First-principles data

| Formula | Symmetry | Case | Method | Computed band gap [eV] | measured |
|---|---|---|---|---|---|
| SnSiO4 | No. 216 | - | GW (G0W0 from LDA) | 6.1 | - |
| rock-salt InN | Fm-3m | - | r2SCAN | 0.4 | InN (wurtzite, P63mc): band gap 0.7 eV (298 K, approximate) |
| Zn2SSe | P3m1 | P3m1 order with 38% unlike pairs | PBE+D4 | 1.3 | - |
| Cs2AuInBr6 | No. 225 | - | WC | 0.0 | - |
| cuprous oxide | No. 166 | under uniaxial strain of +1.2% in the [1-100] direction | PBEsol | 1.1 | unstrained Cu2O (Pn-3m): band gap 2.2 eV (0 K) |
| ScAlN2 | No. 164 | - | r2SCAN0 | 2.3 | - |
| 2H delafossite silver aluminate | - | biaxial ε∥ = +3%, (0001) plane | GW (G0W0 from PBEsol) | 2.8 | unstrained AgAlO2 (β, cristobalite type): band gap 2.83 eV |
| Ag4In | No. 68 | - | PW91 | 0.0 | - |
| MgZn3S2Se2 | No. 156 | 2 GPa | HSE06@PBE | 3.0 | - |
| NaAgNb2O6 | No. 146 | - | revTPSS | 2.0 | - |
| FeGeSi | No. 69 | biaxial ε∥ = +1.5%, (001) plane | PBEsol | 0.0 | - |
| GaAlSb2 | No. 8 | Cm chemical order, 56% hetero-pairs | HSE06@PBE | 1.1 | - |
| Mo4SSeTe6 | No. 156 | biaxial ε∥ = -0.8%, (0001) plane | HSE06 | 0.6 | - |
| InGaNAs | No. 160 | - | PBE+D3 | 0.0 | - |
| alpha-silicon nitride | - | under uniaxial strain of -0.8% in the [0001] direction | PBEsol | 4.4 | unstrained Si3N4 (P31c): optical gap 5.6 eV (powder, diffuse reflectance edge) |
| MgZn3O4 | No. 38 | biaxial ε∥ = -3.6%, (010) plane | PBE0@PBE | 3.9 | Mg0.25Zn0.75O (alloy, wurtzite, P63mc): band gap 3.8 eV (film, 300 K, optical absorption) |
| KInP2S7 | No. 5 | - | HSE06@PBE | 3.1 | - |
| MgHfZr2 | No. 25 | 4 GPa | PBEsol | 0.0 | - |
| niobium dioxide | No. 60 | cell parameters taken from TiO2 | PBE | 0.0 | unstrained NbO2 (I41/a): band gap 0.88 eV |
| PbZn4Se5 | Imm2 | - | LDA | 1.0 | - |
| Pb2Ge2SSeTe2 | No. 6 | cell parameters taken from Sn2Ge2SSeTe2 | rev-vdW-DF2 | 0.3 | - |
| InAl2N3 | No. 9 | biaxial ε∥ = -2.25%, (001) plane | TASK | 3.4 | - |
| cadmium metasilicate | No. 155 | - | PBE | 1.8 | CdSiO3 (P21/c): band gap 5.1 eV (powder, 10 K, synchrotron UV-VUV luminescence excitation edge) |
| Y2ScAsN4 | No. 25 | 8 GPa | HSEsol | 0.0 | - |